Computed values

rev-vdW-DF2 predicts that YCd₃ (space group Fm3̄m, no. 225) has a calculated band gap E_g of 0.00 eV.
PET-OMat-S (machine-learned potential) predicts that Ti4TaC5 (space group R-3m) (remark: without LO-TO splitting) has an ω_max(Γ) of 696 1/cm.
DFT (PBE) predicts that W2Ta2STe7 (space group Cm) (remark: doubtful: it includes the strain energy of another functional's geometry) has a ΔE_f of -0.23 eV per atom.
DFT-LDA gives HfNbCN (space group R3m, no. 160) (+3% strain applied along the [11̄00] axis) a density of states N(E) averaged over approximately E_F ± 0.2 eV of 0.328 states/eV per atom, a Fermi velocity averaged over the Fermi surface of 6.795 10⁵ m/s, an E_strain of 13.66 meV/atom and a uniaxial normal stress (compression negative) of 13.25 GPa.
DFT-LDA gives InScZnO₄ (space group R3m, no. 160) (-2% strain applied along the [112̄0] axis) a hole conductivity effective mass (directional harmonic mean) of 1.758 m_e, an E_strain of 2.416 meV/atom and a uniaxial normal stress (compression negative) of -3.154 GPa.
DFT (PBE) gives epsilon-FeSi (space group P213) (-2% uniaxial strain along [001]) an E_strain of 4.657 meV/atom and a uniaxial normal stress (compression negative) of -6.840 GPa.
DFT (PBE) predicts that AuSn8Sb (space group C222) has an atomic volume of 28.3 Å³ per atom.
AM05 predicts that Co₅Pd (space group Amm2, no. 38) (ε_biax = -1.5% in the (001) plane) has a net spin moment of 1.42 μB/atom.
DFT (PBEsol) gives Zn2SO (space group Cm) (+3% shear strain between [001] and [100]) an average nearest-neighbor distance of 2.063 Å, a distance from zinc to the closest atom in its first coordination shell of 1.960 Å and a largest Zn–ligand distance in the first coordination shell of 2.027 Å.
r2SCAN meta-GGA predicts that ZrNi₆Ge₃Si₃ (space group P6̄m2, no. 187) has an atomic volume of 12.7 Å³ per atom.
DFT (PBEsol) predicts that WReO6 (space group P4/mmm) (+1.5% biaxial strain in the (001) plane) has a density of states N(E) averaged over approximately E_F ± 0.2 eV of 0.174 states/eV per atom.
DFT (PBE) predicts that ZnCdSn₂O₆ (space group R3, no. 146) has a unit-cell parameter a of 5.472 Å, a lattice parameter c of 14.68 Å, a ρ_calc of 6.689 g/cc, an average nearest-neighbor distance of 2.084 Å, a distance from zinc to the closest atom in its first coordination shell of 2.070 Å and a largest Zn–ligand distance in the first coordination shell of 2.070 Å.
DFT (PBEsol) gives Ga₇As₆Sb (space group I4̄m2, no. 119) (ε_biax = +0.8% in the (001) plane) a unit-cell parameter a of 4.089 Å, a lattice parameter c of 39.66 Å, a ρ_calc of 5.305 g/cc, an average nearest-neighbor distance of 2.479 Å, a distance from antimony to the closest atom in its first coordination shell of 2.595 Å and a largest Sb–ligand distance in the first coordination shell of 2.595 Å.
revPBE predicts that rocksalt TiC (space group Fm3̄m, no. 225) has a density of states N(E) averaged over approximately E_F ± 0.2 eV of 0.149 states/eV per atom.
HSE06 hybrid DFT gives ZrTi3O8 (space group Immm) a calculated band gap E_g of 3.44 eV.
In the lab, unstrained WMoSe4 (alloy, P63/mmc) shows a smallest direct gap of 1.56 eV (optical absorption at room temperature). HSE06@PBE gives WMoSe4 (space group Pmma) (+2% biaxial strain in the (100) plane) a calculated minimum direct band gap of 1.589 eV.
PBE+D4 gives Al₂NAs (space group P3m1, no. 156) an atomic volume of 14.0 Å³ per atom.
Measurements on K2PdBr4 (P4/mmm) find an optical gap of 1.82 eV (single crystal, 8 K, optical absorption). HSE06@PBE gives K₂PdBr₄ (space group P4/mmm, no. 123) a calculated band gap E_g of 2.58 eV.
DFT (PBEsol) gives PbSiGe₂ (space group P3m1, no. 156) an atomic volume of 26.0 Å³ per atom.
r2SCAN meta-GGA gives a sheet of GeCrTe3 (+4% biaxial strain in its plane) an IP of 5.66 eV.
DFT-LDA gives HgPbSe2 (space group P3m1) an atomic volume of 32.3 Å³ per atom.
rVV10 gives Ti₂GaAl (space group P4/mmm, no. 123) a calculated band gap E_g of 0.00 eV.
Experiment gives SiO2 (P42/mnm) an optical gap of 8.75 eV (single crystal, 290 K, optical absorption threshold). DFT (PBE) predicts that β-tridymite SiO₂ (space group P6₃/mmc, no. 194) has a calculated minimum direct band gap of 5.375 eV.
MACE-MPA-0 (machine-learned potential) gives K₂SbNbO₆ (space group Pmm2, no. 25) an atomic volume of 13.2 Å³ per atom.
DFT (PBEsol) gives MoCr₃O₈ (space group P2/m, no. 10) (-2.4% [001] uniaxial strain, lateral dimensions fixed) a density of states N(E) averaged over approximately E_F ± 0.4 eV of 0.354 states/eV per atom, a spin polarisation of the electronic states near the Fermi level of 52.19 %, a largest local magnetic moment (spin contribution) of 2.280 μ_B, an E_strain of 6.236 meV/atom and a uniaxial normal stress (compression negative) of -7.881 GPa.
r2SCAN meta-GGA predicts that CsCu2Cl3 (space group Cmcm) has an electron effective mass of 0.43 m_e.
DFT (PBEsol) gives MgZn₂O₃ (space group P3m1, no. 156) (+2.4% equibiaxial strain in (0001), other strain components zero) a hole conductivity effective mass (directional harmonic mean) of 0.717 m_e, an E_strain of 12.46 meV/atom and an average in-plane normal stress (+ tensile, − compressive) of 6.925 GPa.
DFT (PBEsol) gives Sr₂ZrTiO₆ (space group P4/mcc, no. 124) an electron effective mass of 0.79 m_e.
Measurements on unstrained BaZr0.5Sn0.5O3 (alloy, Pm-3m) find a band gap of 4.2 eV (UV-vis diffuse reflectance at room temperature). AM05 predicts that Ba₂ZrSnO₆ (space group P4/mmm, no. 123) (at the lattice parameters of Pb₂ZrSnO₆) has a calculated band gap E_g of 2.78 eV.
Experiment gives Rb2KFeF6 (Fm-3m) a volume of 17.44 Å³/atom (293 K, diffraction). PET-OMat-S (machine-learned potential) predicts that elpasolite Rb₂KFeF₆ has an atomic volume of 18.4 Å³ per atom.
GW (G₀W₀@PBE) gives In2GaAlO6 (space group P-6m2) (-0.75% biaxial strain in the (0001) plane) a calculated minimum direct band gap of 3.872 eV.
AM05 predicts that cubic Rb₂MnF₆ (+1.6% equibiaxial strain in (111), other strain components zero) has a net spin moment of 0.33 μB/atom.